First-principles data

PBEsol gives SiO2 in P1 an atomic volume of 17.2 Å³ per atom. Measurements on it find a volume of 14.74 Å³/atom (diffraction). r2SCAN gives Sr3WO6 in C2/m a heat of formation of -2.97 eV/atom.